{"formula": "Ba3Sr3P3I2Cl", "sg": "No. 8", "xc": "PET-OMat-S (machine-learned potential)", "mean atomic volume [Å³/atom]": 36.9}
{"formula": "TaTi3Co2", "sg": "No. 42", "xc": "r2SCAN", "mean atomic volume [Å³/atom]": 14.8}
{"formula": "K2SnZn2Te4", "sg": "No. 12", "xc": "r2SCAN+SOC", "mean atomic volume [Å³/atom]": 33.1}
{"formula": "Cd3SSe2", "sg": "No. 156", "xc": "PET-OMat-S (machine-learned potential)", "mean atomic volume [Å³/atom]": 28.6}
{"formula": "BeCN2", "sg": "No. 119", "xc": "LDA", "mean atomic volume [Å³/atom]": 9.1}
{"formula": "calcium telluride", "sg": "No. 194", "xc": "TM", "mean atomic volume [Å³/atom]": 32.1, "measured": "CaTe (Fm-3m): volume 31.93 Å³/atom (diffraction)"}
{"formula": "rock-salt barium telluride", "xc": "LDA", "mean atomic volume [Å³/atom]": 40.7, "measured": "volume 42.62 Å³/atom (diffraction)"}
{"formula": "V3Zn6Al2Ga", "sg": "C2/m", "case": "at 6 GPa", "xc": "PBEsol", "mean atomic volume [Å³/atom]": 13.0}
{"formula": "LaInGaAl2", "sg": "Cmcm", "xc": "HSE06", "mean atomic volume [Å³/atom]": 22.4}
{"formula": "ordered LuIn0.5Ga0.5N2", "sg": "No. 38", "xc": "optB88-vdW", "mean atomic volume [Å³/atom]": 15.5}
{"formula": "BaIn2Ga2", "sg": "No. 139", "case": "6 GPa", "xc": "r2SCAN+SOC", "mean atomic volume [Å³/atom]": 23.4}
{"formula": "Sr2Ca2P2S", "sg": "No. 139", "xc": "r2SCAN", "mean atomic volume [Å³/atom]": 29.1}
{"formula": "ordered Cd0.25Zn0.75Te", "sg": "No. 160", "xc": "PET-MAD-S 1.6 (machine-learned potential)", "mean atomic volume [Å³/atom]": 30.1}
{"formula": "HfNi2Si2", "sg": "No. 139", "case": "5 GPa", "xc": "HSE06", "mean atomic volume [Å³/atom]": 13.0}
{"formula": "RuGa2", "sg": "No. 70", "xc": "PET-OMat-S (machine-learned potential)", "mean atomic volume [Å³/atom]": 14.5}
{"formula": "PdSn2", "sg": "No. 140", "xc": "MS1", "mean atomic volume [Å³/atom]": 20.6, "measured": "PdSn2 (I41/acd): volume 21.37 Å³/atom (diffraction)"}